{"compound": "ordered In0.2Al0.8P", "space_group": "I-4", "method": "PET-OMAD-S (machine-learned potential)", "single-crystal elastic constant C44 [GPa]": 51.35, "Poisson's ratio from the Hill-averaged bulk and shear moduli": 0.289, "empirically estimated Vickers hardness [GPa]": 5.880, "speed of sound (longitudinal, polycrystalline) [km/s]": 6.676, "shear sound speed (polycrystalline) [km/s]": 3.639, "Debye temperature derived from elastic moduli [K]": 435.8}
{"compound": "InNi3Zn2", "space_group": "R-3m", "method": "PET-OMat-S (machine-learned potential)", "single-crystal elastic constant C44 [GPa]": 32.01, "Poisson's ratio from the Hill-averaged bulk and shear moduli": 0.371, "speed of sound (longitudinal, polycrystalline) [km/s]": 4.239, "shear sound speed (polycrystalline) [km/s]": 1.922, "Debye temperature derived from elastic moduli [K]": 264.1}
{"compound": "Au2Ge2ScY", "space_group": "P3m1", "method": "HSE", "single-crystal elastic constant C44 [GPa]": 62.14, "Poisson's ratio from the Hill-averaged bulk and shear moduli": 0.274, "speed of sound (longitudinal, polycrystalline) [km/s]": 4.389, "shear sound speed (polycrystalline) [km/s]": 2.448, "Debye temperature derived from elastic moduli [K]": 300.5}
{"compound": "RuNiZnGa", "space_group": "F-43m", "method": "rVV10", "single-crystal elastic constant C44 [GPa]": 90.36, "Poisson's ratio from the Hill-averaged bulk and shear moduli": 0.322, "speed of sound (longitudinal, polycrystalline) [km/s]": 5.307, "shear sound speed (polycrystalline) [km/s]": 2.721, "Debye temperature derived from elastic moduli [K]": 382.6}
{"compound": "Cd5HgS3Se3", "space_group": "P3m1", "method": "Stillinger-Weber (force field)", "single-crystal elastic constant C44 [GPa]": 30.34, "Poisson's ratio from the Hill-averaged bulk and shear moduli": 0.262, "speed of sound (longitudinal, polycrystalline) [km/s]": 4.211, "shear sound speed (polycrystalline) [km/s]": 2.393, "Debye temperature derived from elastic moduli [K]": 266.4}
{"compound": "As2CuIn3Se2", "space_group": "P-4m2", "method": "PET-OMAD-S (machine-learned potential)", "single-crystal elastic constant C44 [GPa]": 30.40, "Poisson's ratio from the Hill-averaged bulk and shear moduli": 0.322, "speed of sound (longitudinal, polycrystalline) [km/s]": 3.885, "shear sound speed (polycrystalline) [km/s]": 1.989, "Debye temperature derived from elastic moduli [K]": 223.5}
{"compound": "AlCo2Fe2", "space_group": "R-3m", "method": "PET-OMat-S (machine-learned potential)", "single-crystal elastic constant C44 [GPa]": 75.64, "Poisson's ratio from the Hill-averaged bulk and shear moduli": 0.280, "speed of sound (longitudinal, polycrystalline) [km/s]": 6.185, "shear sound speed (polycrystalline) [km/s]": 3.419, "Debye temperature derived from elastic moduli [K]": 500.4}
{"compound": "Hf5W", "space_group": "P4/mmm", "method": "PET-OMat-S (machine-learned potential)", "single-crystal elastic constant C44 [GPa]": 33.61, "Poisson's ratio from the Hill-averaged bulk and shear moduli": 0.363, "speed of sound (longitudinal, polycrystalline) [km/s]": 3.137, "shear sound speed (polycrystalline) [km/s]": 1.455, "Debye temperature derived from elastic moduli [K]": 175.8}
{"compound": "BiCa2MgN", "space_group": "P4/mmm", "method": "DFT-LDA", "single-crystal elastic constant C44 [GPa]": 68.18, "Poisson's ratio from the Hill-averaged bulk and shear moduli": 0.183, "speed of sound (longitudinal, polycrystalline) [km/s]": 5.187, "shear sound speed (polycrystalline) [km/s]": 3.231, "Debye temperature derived from elastic moduli [K]": 389.9}
{"compound": "CuBS2", "space_group": "I-42d", "method": "PET-OMAD-S (machine-learned potential)", "single-crystal elastic constant C44 [GPa]": 79.34, "Poisson's ratio from the Hill-averaged bulk and shear moduli": 0.278, "speed of sound (longitudinal, polycrystalline) [km/s]": 7.027, "shear sound speed (polycrystalline) [km/s]": 3.898, "Debye temperature derived from elastic moduli [K]": 539.6}
{"compound": "Co4NbRh", "space_group": "F-43m", "method": "GGA-PBEsol", "single-crystal elastic constant C44 [GPa]": 100.9, "Γ-point frequency of the computational cell's topmost phonon branch [cm-1]": 382.8, "highest spin magnetic moment among all atomic sites [μ_B]": 1.400, "Poisson's ratio from the Hill-averaged bulk and shear moduli": 0.320, "speed of sound (longitudinal, polycrystalline) [km/s]": 6.095, "shear sound speed (polycrystalline) [km/s]": 3.137}
{"compound": "Ta2W3Mn", "space_group": "R-3m", "method": "MACE-MPA-0 (machine-learned potential)", "single-crystal elastic constant C44 [GPa]": 75.32, "Poisson's ratio from the Hill-averaged bulk and shear moduli": 0.350, "speed of sound (longitudinal, polycrystalline) [km/s]": 4.888, "shear sound speed (polycrystalline) [km/s]": 2.350, "Debye temperature derived from elastic moduli [K]": 309.9}
{"compound": "Ca3Pt4Zn", "space_group": "I4/mmm", "method": "PET-OMAD-S (machine-learned potential)", "single-crystal elastic constant C44 [GPa]": 49.29, "Poisson's ratio from the Hill-averaged bulk and shear moduli": 0.356, "speed of sound (longitudinal, polycrystalline) [km/s]": 3.561, "shear sound speed (polycrystalline) [km/s]": 1.683, "Debye temperature derived from elastic moduli [K]": 214.9}
{"compound": "rutile O2Sn", "space_group": "P4_2/mnm", "lab value": "C44 103 GPa (single crystal, ultrasonic pulse superposition), Poisson's ratio 0.291 (polycrystal, 293 K), longitudinal speed of sound 7.05 km/s, transverse speed of sound 3.4 km/s (cassiterite), Debye temperature 563 K (rutile)", "method": "GGA-PBEsol", "single-crystal elastic constant C44 [GPa]": 88.22, "Poisson's ratio from the Hill-averaged bulk and shear moduli": 0.301, "speed of sound (longitudinal, polycrystalline) [km/s]": 6.698, "shear sound speed (polycrystalline) [km/s]": 3.571, "Debye temperature derived from elastic moduli [K]": 515.7}
{"compound": "Mg4Rh3Ni", "space_group": "R-3m", "method": "PET-OMat-S (machine-learned potential)", "single-crystal elastic constant C44 [GPa]": 47.49, "Poisson's ratio from the Hill-averaged bulk and shear moduli": 0.283, "speed of sound (longitudinal, polycrystalline) [km/s]": 5.277, "shear sound speed (polycrystalline) [km/s]": 2.901, "Debye temperature derived from elastic moduli [K]": 391.2}
{"compound": "PdSi", "space_group": "P4/nmm", "method": "PET-OMAD-S (machine-learned potential)", "single-crystal elastic constant C44 [GPa]": 65.79, "Poisson's ratio from the Hill-averaged bulk and shear moduli": 0.370}